First-principles data

Calculations on Sn$_5$Ge$_4$Si (R3m, rhombohedral) with MACE-MPA-0 (machine-learned potential) (remark: without LO-TO splitting) yield a highest-frequency Γ mode without LO–TO splitting of 285 1/cm.

Calculations on η-AuSn$_4$ (Ccce, orthorhombic) ([100] axis strained uniaxially by +0.8%) with PET-OMAD-S (machine-learned potential) (remark: without LO-TO splitting) yield a highest-frequency Γ mode without LO–TO splitting of 138 1/cm.

Calculations on CdHg$_4$S$_3$Te$_2$ (R3m, rhombohedral) with r2SCAN meta-GGA (remark: without LO-TO splitting) yield a highest-frequency Γ mode without LO–TO splitting of 270 1/cm.

Calculations on Mg$_2$NiN$_2$ (C2/m, monoclinic) (-1.5% (001) biaxial strain) with r2SCAN meta-GGA (remark: without LO-TO splitting) yield a highest-frequency Γ mode without LO–TO splitting of 733 1/cm.

With r2SCAN meta-GGA, we obtain for RbInSe (Cmcm, orthorhombic) (remark: without LO-TO splitting) a highest-frequency Γ mode without LO–TO splitting of 183 1/cm.

With r2SCAN+D3(BJ)-ATM, we obtain for cubic perovskite calcium stannate (remark: without LO-TO splitting) a highest-frequency Γ mode without LO–TO splitting of 767 1/cm.

Calculations on Hf2GaN (P63/mmc) with PET-OMat-S (machine-learned potential) (remark: without LO-TO splitting) yield a highest-frequency Γ mode without LO–TO splitting of 532 1/cm.

Calculations on AuGaO2 (P63/mmc) with MACE-MPA-0 (machine-learned potential) (remark: without LO-TO splitting) yield a highest-frequency Γ mode without LO–TO splitting of 582 1/cm.

Calculations on Br (P21/c) with HSE06+D3(BJ) (remark: without LO-TO splitting) yield a highest-frequency Γ mode without LO–TO splitting of 294 1/cm. Experimentally, Br (Cmce) has a highest zone-centre phonon of 302 cm⁻¹ (Raman spectroscopy).

With MACE-MPA-0 (machine-learned potential), we obtain for RuPdP (P4/nmm, tetragonal) (remark: without LO-TO splitting) a highest-frequency Γ mode without LO–TO splitting of 402 1/cm.

With DFT (PBEsol), we obtain for Al3AsSb2 (P3m1) (-2.4% biaxial strain in the (0001) plane) (remark: without LO-TO splitting) a highest-frequency Γ mode without LO–TO splitting of 364 1/cm.

With DFT (PBEsol), we obtain for WPt$_2$Cu (P4/mmm, tetragonal) (remark: without LO-TO splitting) a highest-frequency Γ mode without LO–TO splitting of 221 1/cm.

Calculations on KInC2O6 (R-3) with r2SCAN+D3(BJ)-ATM (remark: without LO-TO splitting) yield a highest-frequency Γ mode without LO–TO splitting of 1418 1/cm.

With SevenNet-l3i5 (machine-learned potential), we obtain for titanium aluminide (Pm$\bar{3}$m, cubic) (with the lattice vectors of FeAl) (remark: without LO-TO splitting) a highest-frequency Γ mode without LO–TO splitting of 456 1/cm.

With MACE-MPA-0 (machine-learned potential), we obtain for CaMnS$_2$O$_8$ (C2/m, monoclinic) (remark: without LO-TO splitting) a highest-frequency Γ mode without LO–TO splitting of 1163 1/cm.

With DFT (PBEsol), we obtain for Ba$_6$S$_5$Te (C2/m, monoclinic) (+2.25% [001]/[010] shear strain) (remark: without LO-TO splitting) a highest-frequency Γ mode without LO–TO splitting of 217 1/cm.

With MACE-MPA-0+D3(BJ) (machine-learned potential), we obtain for InGaSSe (Cm) (remark: without LO-TO splitting) a highest-frequency Γ mode without LO–TO splitting of 270 1/cm.

With MACE-MPA-0 (machine-learned potential), we obtain for Cd$_4$SnTe$_5$ (R$\bar{3}$m, rhombohedral) (remark: without LO-TO splitting) a highest-frequency Γ mode without LO–TO splitting of 121 1/cm.

With DFT (PBEsol), we obtain for PdPtH$_6$ (R$\bar{3}$, rhombohedral) ((10$\bar{1}$0) biaxial strain, ε$_∥$ = +1.6%, ε$_⊥$ = 0) (remark: without LO-TO splitting) a highest-frequency Γ mode without LO–TO splitting of 1997 1/cm.

With MACE-MPA-0 (machine-learned potential), we obtain for HfPd5 (Cmmm) (remark: without LO-TO splitting) a highest-frequency Γ mode without LO–TO splitting of 187 1/cm.

With PET-MAD-S 1.6 (machine-learned potential), we obtain for Sc4InAl (P-6m2) (+3% shear strain between [0001] and [1-100]) (remark: without LO-TO splitting) a highest-frequency Γ mode without LO–TO splitting of 283 1/cm.

Calculations on SrCaSi (P4$_2$/mmc, tetragonal) with DFT (PBEsol) (remark: without LO-TO splitting) yield a highest-frequency Γ mode without LO–TO splitting of 227 1/cm.

Calculations on SrHN (I4mm, tetragonal) with r2SCAN meta-GGA (remark: without LO-TO splitting) yield a highest-frequency Γ mode without LO–TO splitting of 3324 1/cm.

Calculations on KGaTe$_2$ (I$\bar{4}$2d, tetragonal) with DFT (PBEsol) (remark: without LO-TO splitting) yield a highest-frequency Γ mode without LO–TO splitting of 217 1/cm.

Calculations on La$_3$CSb (Pm$\bar{3}$m, cubic) with DFT (PBEsol) (remark: without LO-TO splitting) yield a highest-frequency Γ mode without LO–TO splitting of 274 1/cm.

With EAM (force field), we obtain for Ti6PdAu (Pm-3) (remark: without LO-TO splitting) a highest-frequency Γ mode without LO–TO splitting of 385 1/cm.

Calculations on YScO$_2$H$_2$ (P$\bar{4}$m2, tetragonal) with MACE-MPA-0 (machine-learned potential) (remark: without LO-TO splitting) yield a highest-frequency Γ mode without LO–TO splitting of 1193 1/cm.

With DFT (PBEsol), we obtain for LaZn (Pm$\bar{3}$m, cubic) (remark: without LO-TO splitting) a highest-frequency Γ mode without LO–TO splitting of 123 1/cm.

With SevenNet-l3i5 (machine-learned potential), we obtain for LiRuSb$_2$O$_6$ (R3, rhombohedral) (with the lattice vectors of LiRuBi$_2$O$_6$) (remark: without LO-TO splitting) a highest-frequency Γ mode without LO–TO splitting of 508 1/cm.

With DFT (PBEsol), we obtain for Hf2Nb2Ga (I4/mmm) (remark: without LO-TO splitting) a highest-frequency Γ mode without LO–TO splitting of 225 1/cm.

With AM05, we obtain for ScRh$_3$ (P6$_3$/mmc, hexagonal) (remark: without LO-TO splitting) a highest-frequency Γ mode without LO–TO splitting of 252 1/cm.

Calculations on RuNi$_3$Al$_4$ (P4/mmm, tetragonal) with HSE06 hybrid DFT (remark: without LO-TO splitting) yield a highest-frequency Γ mode without LO–TO splitting of 428 1/cm.